Calculated properties

MoSi2-type Ti2Pd; EAM (force field); volume per atom 17.2 Å3/atom [lab value: volume 16.00 Å³/atom (diffraction)]
Bi2Te2O7 (C2/m), uniaxial [100] strain of +2%; r2SCAN meta-GGA; volume per atom 16.9 Å3/atom